| Formula | Symmetry | Case | measured | Theory | Remark | Result |
|---|---|---|---|---|---|---|
| Co2NiCu | I-4m2 | (100) surface, 5.3 Å film | - | HSE06 hybrid DFT | - | computed energy band gap 0.00 eV |
| VMo4Ge3 | I4/mcm, #140 | - | - | r2SCAN meta-GGA | - | average volume per atom 14.7 Å³/atom |
| HfSnS3Te | Cm | neutral Hf vacancy (4-fold site), 24-atom cell | - | r2SCAN meta-GGA | doubtful: the average over energy may be far from the value at the Fermi level itself, and can even change the other way | mean density of states in a window of roughly ±0.4 eV centred on E_F 0.054 states/eV per atom |
| PtAu3 | P-6m2 | (11-20) surface, 7.0 Å film | - | EAM (force field) | - | surface energy 0.72 J/m^2 |
| Cu4Mg2SiGeSe3S5 | Cm | - | - | PET-OMAD-S+D3(BJ) (machine-learned potential) | - | average volume per atom 19.1 Å³/atom |
| Ga3AlP2Sb2 | C2, #5 | Te(P) center, site fraction 1/8 | - | HSE06 hybrid DFT | doubtful | substitutional energy 1.33 eV |
| SrAu11Cu | P-1, #2 | neutral Vac(Au) center (next to 8 Au and 2 Cu), 26 atoms per supercell | - | r2SCAN+SOC | - | mean density of states in a window of roughly ±0.4 eV centred on E_F 0.273 states/eV per atom |
| Ag6TeO6 | R-3 | neutral Ag vacancy, 26-atom cell | - | r2SCAN meta-GGA | doubtful: the moment doesn't fit the electron count, so bands are partly filled on this k-mesh | total magnetization of the cell 0.806 μ_B; maximum site-projected spin moment 0.058 μ_B |
| TiHf4NbC6 | P3m1, #156 | O(C) center (site 1 of 6), site fraction 1/24 | - | r2SCAN+SOC | - | mean density of states in a window of roughly ±0.4 eV centred on E_F 0.188 states/eV per atom |
| HfVCo4 | F-43m, #216 | Zr(Hf) center, site fraction 1/4 | - | DFT (PBEsol) | - | a 6.618 Å; average distance from the dopant site to its 16 nearest neighbors 2.783 Å; atomic volume change ΔΩ/Ω_0 0.240 % |
| NbOBr3 | P-421m, #113 | neutral Vac(Nb) center, 40-atom supercell, referenced to the pure elements | - | HSE06+D3(BJ) | doubtful: it includes the strain energy of another functional's geometry | defect formation energy 8.86 eV |
| Pd8SbSe2(110) surface | C2/m, #12 | 7.7 Å thin film | - | r2SCAN meta-GGA | - | surface energy 0.99 J/m^2 |
| MoMn2B4 | Immm, #71 | neutral B(Mn) center, 35-atom supercell, referenced to the pure elements | - | BEEF-vdW | doubtful: it includes the strain energy of another functional's geometry | defect formation energy 3.17 eV |
| Ni2SeS3 | P-3m1, #164 | two-dimensional structure, 2 ML | - | PBEsol+DMFT | - | maximum long-time d-shell magnetic moment in the paramagnetic phase 0.075 μ_B; instantaneous d-shell moment (maximum over sites) 1.111 μ_B; ratio of the quasiparticle effective mass to the band mass 1.141 |
| V4PdAu3Ni16 | P-43m, #215 | - | - | PET-OMat-S (machine-learned potential) | - | K_0 189 GPa |
| BeCdHg2Te4 | I-4, #82 | - | - | HSE06 hybrid DFT | - | E_form -0.39 eV per atom |
| TiVMoCo(110) surface | P4mm, #99 | 10.6 Å thin film | - | DFT-LDA | - | work function 4.72 eV |
| Co6ZrSi4 | P-6m2, #187 | - | - | r2SCAN+rVV10 | - | mean density of states in a window of roughly ±0.4 eV centred on E_F 0.588 states/eV per atom |
| VAl5(10-10) surface | P6322, #182 | 12.6 Å thin film | - | r2SCAN+D3(BJ) | doubtful | mean density of states in a window of roughly ±0.2 eV centred on E_F 0.391 states/eV per atom; spin polarisation of the electronic states near the Fermi level -4.31 %; maximum site-projected spin moment 2.490 μ_B |
| Pt2CuAl | I4/mmm, #139 | Ga(Al) center, site fraction 1/8 | - | r2SCAN meta-GGA | - | mean density of states in a window of roughly ±0.4 eV centred on E_F 0.241 states/eV per atom |
| Mn2ZrWO8(010) surface | Cmmm, #65 | 3.5 Å thin film | - | r2SCAN meta-GGA | not the ground state | maximum site-projected spin moment 3.438 μ_B |
| K2MnHgCl6(110) surface | P-1, #2 | 14.4 Å thin film | - | HSE06 hybrid DFT | not the ground state | average nearest-neighbor distance 2.500 Å; film thickness t from the outermost nuclear positions 16.38 Å; closest atom–atom distance 2.304 Å |
| CuSiO3 | Pmma | - | CuSiO3 (dehydrated dioptase, R-3): band gap = 3.52 eV (powder, 300 K, UV-VIS reflectance) | rVV10 | not the ground state | computed largest energy gap near the Fermi level 1.247 eV; computed gap between the highest occupied and lowest unoccupied levels 0.469 eV |
| In5As3Sb2 | C2/m, #12 | neutral Vac(Sb) center, 30 atoms per supercell | - | r2SCAN+D4 | - | mean density of states in a window of roughly ±0.4 eV centred on E_F 0.401 states/eV per atom |
| Cd4ZnSe5 | R3m, #160 | - | - | DFT (PBEsol) | without LO-TO splitting | maximum zone-center phonon frequency (no LO-TO splitting) 221 cm⁻¹ |
| ZrPdSi | Pnma, #62 | Ni(Si) center, site fraction 1/8 | - | r2SCAN+rVV10 | - | computed gap between the highest occupied and lowest unoccupied levels 0.000 eV |
| Zr2Hf2S6TeSe | Cm, #8 | - | - | TM | doubtful: it includes the strain energy of another functional's geometry | E_form -1.53 eV per atom |
| Fe10Co12AlIn | C2/m, #12 | - | - | r2SCAN meta-GGA | - | mean density of states in a window of roughly ±0.4 eV centred on E_F 0.274 states/eV per atom; spin polarisation of the electronic states near the Fermi level 4.06 %; maximum site-projected spin moment 3.112 μ_B; mixing energy relative to Fe5Co6In and Fe5Co6Al in the Immm structure 2.288 meV/atom |
| MgAl2O4 | Cmcm | Te substituting for Al, 1 in 12 | - | DSH | - | computed largest energy gap near the Fermi level 3.707 eV; computed gap between the highest occupied and lowest unoccupied levels 3.707 eV; total magnetization of the cell 1 μ_B; maximum site-projected spin moment 0.495 μ_B |
| chalcopyrite-type AgFeS2 | - | Cu(Ag) center, site fraction 1/16 | - | r2SCAN meta-GGA | - | substitutional energy -0.25 eV |
| NbRhPtCu(100) surface | I-4m2, #119 | 3.9 Å thin film | - | r2SCAN+D3(BJ)+SOC | doubtful: it includes the strain energy of another functional's geometry | surface energy 2.96 J/m^2 |
| NpPd2Ge2(100) surface | I4/mmm, #139 | 4.1 Å thin film | - | r2SCAN meta-GGA | - | surface energy 1.21 J/m^2 |